C₆H₉N₅Pd in P1̄, P = 2 GPa; r²SCAN+D3(BJ); calculated VBM–CBM gap 3.23 eV
K2NiH4 in I4/mmm; PET-OMat-S (machine-learned potential); lowest zone-centre optic mode frequency (negative when imaginary) 98.88 1/cm
alpha-Si₃N₄ in P31c, [0001]–[112̄0] shear strain: +1.8%; r2SCAN (remark: doubtful); orientationally averaged effective hole mass (harmonic average) 1.365 m0
SrHSeBr in P63mc; AM05; orientationally averaged effective hole mass (harmonic average) 1.334 m0; isotropic shear modulus μ (Hill approximation) 4.22 GPa; Young's modulus (Voigt–Reuss–Hill average) 11.79 GPa; elastic stiffness coefficient c11 25.87 GPa; elastic stiffness coefficient c12 23.02 GPa
Ta2Ag9Ni in P4/mmm; r²SCAN+rVV10; net magnetic moment μ 0.36 μ_B/atom
C8H6BrN3O2 in P-1, -1.2% biaxial strain in the (001) plane; r²SCAN+rVV10; volume per atom 10.4 Å³/atom [experiment: unstrained C8H6BrN3O2 (P-1): volume = 11.27 Å³/atom (298 K, diffraction)]
HfFe₂O in Cmmm, moments aligned in the same direction; PBEsol; highest spin magnetic moment among all atomic sites 2.609 μ_B; electronic density of states near the Fermi level (within about 0.4 eV) 0.706 states/eV per atom; spin polarization ratio near the Fermi energy -32.03 %
NaMg5 in P6/mmm; SevenNet-l3i5 (machine-learned potential) (remark: without LO-TO splitting); top zone-centre optical mode 236 1/cm
AgPbOBr in P4/nmm, P = 2 GPa; DD-RSH-CAM; calculated VBM–CBM gap 2.07 eV
HgMg5Se4Te2 in P3m1; TM; enthalpy of formation -0.92 eV/atom
L12 Ni₃In, AFM, alternating (111) planes; TM (remark: doubtful: the run may have ended in a false, metastable or unconverged electronic or spin state); electronic density of states near the Fermi level (within about 0.4 eV) 1.206 states/eV per atom
ZrTiFe₂Ir₂Ga₂ in P4̄m2, P4̄m2 configuration, 100% heteroatomic pairs; PBEsol; volume per atom 13.8 Å³/atom
Mo₃VS₂Se₆ in Pm, +2.4% equibiaxial strain in (001); vdW-DF-C09; calculated VBM–CBM gap 0.00 eV
ZnSi₅ in Cmmm; HSE06; calculated VBM–CBM gap 0.00 eV
TiMnCoSn in F4̄3m; HISS; calculated VBM–CBM gap 1.25 eV
Nb₂Pt₂Se₅Te₃ in P3m1; rev-vdW-DF2; enthalpy of formation -0.48 eV/atom